First-principles data

[r²SCAN] KCd₄As₃ (R3̄m): cell volume per atom = 26.4 Å³ per atom [experiment: volume 25.91 Å³/atom (200 K, diffraction)]
[PBE] TaRu2Al (P4/mmm), -0.75% uniaxial strain along [100]: average DOS within approximately ±0.2 eV of the Fermi level = 0.242 states/eV per atom, ⟨vF⟩ = 4.635 10⁵ m/s, strain energy per atom = 0.961 meV per atom, σ (uniaxial, tension positive) = -2.533 GPa
[PBEsol] Ba₄ScSbTa₂O₁₂ (P4/mmm), under uniaxial strain of -2% in the [110] direction: cell volume per atom = 14.1 Å³ per atom
[PBEsol] Mn₃NiC (P4/mmm), cell parameters taken from Mn₃NiN (remark: doubtful): average DOS within approximately ±0.2 eV of the Fermi level = 0.623 states/eV per atom, spin polarization near the Fermi level = 50.41 %, max. atomic spin moment ms = 3.468 Bohr magnetons
[r²SCAN] InGaSTe (Fmmm), 3 GPa (remark: doubtful: the k-mesh, or the interpolation on it, may be too coarse): unit-cell edge length a = 6.848 Å, unit cell dimension b = 10.57 Å, lattice parameter c = 11.14 Å, D_calc = 5.666 g/cc, mean distance to the closest neighbouring atom = 2.749 Å, minimum first-shell coordination distance d_min of Ga = 3.219 Å
[PET-MAD-S 1.6 (machine-learned potential)] Sc₄AlN₅ (R3̄m), under uniaxial strain of +2.4% in the [0001] direction: strain energy per atom = 8.268 meV per atom, σ (uniaxial, tension positive) = 10.34 GPa
[PBEsol] AuAgSn8 (C222): D_calc = 8.392 g/cc, mean distance to the closest neighbouring atom = 2.856 Å, unit-cell edge length a = 6.495 Å, unit cell dimension b = 11.68 Å, lattice parameter c = 6.543 Å, ⟨dNN⟩ (Ag site, 8-fold coordination) = 2.878 Å
[PBE] AgMo3 (Cmmm): cell volume per atom = 16.2 Å³ per atom
[PBE+SOC] cubic sodium tantalate (Pm3̄m), under uniaxial strain of -1.5% in the [001] direction: computed bandgap = 2.10 eV [experiment: NaTaO3 (perovskite): band gap 4.0 eV (undoped photocatalyst)]
[SevenNet-0 (machine-learned potential)] PbTi₂SiO₈ (P3m1) (remark: without LO-TO splitting): highest-frequency Γ mode without LO–TO splitting = 1018 cm-1
[r²SCAN] HfSnS₂Se₂, nanosheet (remark: doubtful): VBM depth below vacuum = 6.24 eV
[PBEsol] Al₃PAs₂ (P3m1), -0.5% (0001) biaxial strain: cell volume per atom = 21.9 Å³ per atom
[PBE] SnGe₃Si₂N₈ (Pm): cell volume per atom = 12.6 Å³ per atom
[PET-OMat-S+D3(BJ) (machine-learned potential)] demicheleite-(Br) (bismuth sulfobromide), under uniaxial strain of +1.5% in the [010] direction: strain energy per atom = 0.872 meV per atom, σ (uniaxial, tension positive) = 0.667 GPa
[PET-OMAD-S (machine-learned potential)] W₂MoO₉ (Cmmm): cell volume per atom = 15.0 Å³ per atom
[PBE+D3(BJ)] BN, sheet: computed bandgap = 4.61 eV